Computed values

AFQMC predicts that MgSiO3 in Pm-3m has a bulk modulus B of 261 GPa. As measured, MgSiO3 (ilmenite) has a bulk modulus of 212 GPa (isothermal).
PET-MAD-S 1.6 (machine-learned potential) gives hexagonal Ti4RuAlN2 (titanium ruthenium aluminum nitride) in No. 187 a bulk modulus B of 174 GPa.
rVV10 gives trigonal NbPt2S2Se4 in No. 156 a bulk modulus B of 45 GPa.
MACE-MPA-0 (machine-learned potential) predicts that LuZrPd2Sb2 in P-3m1 has a bulk modulus B of 79 GPa.
rVV10 gives Zr2PtS2Se4 in P3m1 a bulk modulus B of 40 GPa.
DFT-PBEsol gives monoclinic Ru3Rh2Al5 intermetallic in No. 10 a bulk modulus B of 217 GPa.
PET-OMAD-S (machine-learned potential) predicts that rhombohedral Cd3Mg2STe4 in No. 160 has a bulk modulus B of 40 GPa.
PET-OMAD-S (machine-learned potential) gives rhombohedral RbIrSe2 (rubidium iridium selenide) in No. 166 a bulk modulus B of 66 GPa.
DFT-PBEsol gives monoclinic Zn3PCl3 in No. 6 a bulk modulus B of 29 GPa.
hybrid DFT (HSE06) gives TiPdSi in P-6m2 a bulk modulus B of 179 GPa.
PET-OMAD-S (machine-learned potential) predicts that alpha-Ti has a bulk modulus B of 109 GPa. As measured, it has a bulk modulus of 101.3 GPa (298 K, ultrasonic sound velocities).
DFT-PBEsol gives zinc blende SiGe a bulk modulus B of 81 GPa.